| formula | space group | case | experimental value | functional | remark | valence band maximum below the vacuum level [eV] |
|---|---|---|---|---|---|---|
| titanium tin sulfide (TiSn4S10) | C2/m | ultrathin sheet, N = 2 layers | - | LAK | - | 7.0 |
| zinc-blende aluminium arsenide (110) surface | - | 6.1-Å-thick slab | AlAs (F-43m): ionisation energy 6 eV | PBE0@PBE | - | 6.1 |
| lithium vanadium aluminum oxide (Li2VAlO4) | Pmmn | (100) surface, 10.1-Å-thick slab | - | HSE06 hybrid DFT | - | 4.4 |
| ordered W0.5Mo0.5S2 | Pmma | ultrathin sheet, N = 2 layers | - | DFT (PBE) | - | 5.4 |
| hexagonal gallium monosulfide | - | ultrathin sheet, N = 2 layers | GaS (P63/mmc): ionisation energy 6.5 eV (ultraviolet photoemission in ultrahigh vacuum) | PBE+D4 | - | 6.0 |
| GaAlPSb (11-20) surface | P3m1 | 4.1-Å-thick slab | - | HSE06+D3(BJ) | - | 5.9 |
| calcium magnesium oxide (CaMgO4) | P21/c | (001) surface, 5.2-Å-thick slab | - | DFT (PBEsol) | - | 4.7 |
| WZ indium monophosphide (11-20) surface | - | 6.2-Å-thick slab | InP (phase not stated): ionisation energy 5.69 eV (photothreshold) | PBE+D4 | - | 5.5 |
| Bi2Sb2SeS3Te2 | - | ultrathin sheet | - | WC | doubtful | 5.7 |
| Ta2O5 (tantalum(V) oxide) | Pmmn | (010) surface, 6.5-Å-thick slab | - | AM05 | - | 5.4 |
| zinc-blende ZnSe (110) surface | - | 6.0-Å-thick slab | ionisation energy 6.82 eV ((110) face) | HSE06 hybrid DFT | - | 6.3 |
| α-tin(II) oxide | - | ultrathin sheet, N = 3 layers | SnO (P4/nmm): ionisation energy 4.65 eV (film, p-type, measured in air, photoelectron spectroscopy in air) | DFT-LDA | - | 4.6 |